| Crystal | Space group | System | Functional | Calculated electronic band gap [eV] | experiment |
|---|---|---|---|---|---|
| C$_{14}$H$_{14}$I$_2$N$_2$OZn | P$\bar{1}$ | - | DD-RSH-CAM | 4.41 | - |
| Sc$_4$IrCo$_3$ | P4/mmm | - | PBEsol+DMFT | 0.00 | - |
| MnFe$_7$ | I4/mmm | [100]–[001] shear strain: +1.8% | GGA-PBEsol | 0.00 | - |
| Pd$_7$In | I4/mmm | under uniaxial strain of -4.5% in the [001] direction | WC | 0.00 | - |
| C$_6$H$_8$N$_8$O$_8$ | C2/m | at 1.5 gigapascals | vdW-DF3-opt2 | 1.05 | - |
| Zn$_3$InBiSe$_6$ | R3 | at the lattice parameters of Zn$_3$TlInSe$_6$ | MS2 | 1.36 | - |
| MgSnSe$_2$ | P4/mmm | - | HSE | 0.00 | - |
| Ti$_2$Nb$_2$MoNi | P4mm | - | HISS | 0.00 | - |
| Mn$_2$FeAl$_3$ | P4/mmm | ε$_{biax}$ = +2% in the (001) plane, all other strains zero | GGA-PBEsol | 0.00 | - |
| Hf3Co2Cu3 | P-62m | - | r²SCAN | 0.00 | - |
| Ta$_7$Mo | Pmmm | - | HSE | 0.00 | - |
| CuTl$_5$ | P4/mmm | at the lattice parameters of CuIn$_5$ | optB88-vdW | 0.00 | - |
| ordered Cd$_{0.625}$Zn$_{0.375}$Se$_{0.75}$Te$_{0.25}$ | R3m | - | HSE | 0.62 | - |
| Fe$_5$Co$_4$Ni | P4/m | [100]–[001] shear strain: +1.5% | GGA-PBEsol | 0.00 | - |
| wurtzite cadmium sulfide | - | - | QSGW | 2.87 | band gap 2.42 eV (bulk) |
| YAl$_3$B$_4$O$_{12}$ | R32 | at 16 gigapascals | GW (G0W0@r2SCAN) | 8.57 | YAl3B4O12 (R32) at ambient pressure: optical gap 7.29 eV (vacuum-ultraviolet transmission cutoff) |
| TiNi$_2$Au | P4/mmm | - | mBEEF | 0.00 | - |
| ordered In$_{0.25}$Ga$_{0.75}$P | P3m1 | - | GGA-PBEsol | 0.83 | - |
| Al$_4$W$_5$ | P$\bar{3}$m1 | - | MS-B86bl | 0.00 | - |
| ordered In$_{0.2}$Al$_{0.8}$P$_{0.2}$Sb$_{0.8}$ | I$\bar{4}$ | - | r2SCAN0 | 2.55 | - |
| Y$_{10}$CdAg | Pmmm | - | GGA-PBEsol | 0.00 | - |
| Sn2Si4C5Ge | Pmm2 | at 15 GPa | HSE | 0.00 | - |
| Ba$_2$CuAgSb$_2$ | P$\bar{6}$m2 | under uniaxial strain of +2% in the [11$\bar{2}$0] direction | GGA-PBEsol | 0.00 | - |
| HfTa$_2$Te$_6$ | C2/m | at 2 gigapascals | vdW-DF2 | 0.00 | - |
| MnFe$_3$PtPd | Pmm2 | - | HSE | 0.00 | - |
| YSc$_4$GaN$_6$ | P2/m | under uniaxial strain of +4.5% in the [100] direction | r²SCAN | 0.72 | - |
| Nb$_5$CoRu$_5$Pt | Imm2 | - | HSE | 0.00 | - |
| C8H7BrO2Ru | P-1 | at 2 GPa | GW (G0W0@r2SCAN) | 4.64 | - |
| PtSeBr | C2/m | - | HSE | 2.10 | - |
| NbSn$_3$S$_3$Se$_5$ | P3m1 | at 1 gigapascals | SCAN | 0.00 | - |
| Ti2RuNiBi2 | I-42d | +0.8% biaxial strain in the (001) plane | HSE | 0.63 | - |
| LiTlO | P6$_3$mc | - | r2SCAN+D3(BJ) | 1.71 | - |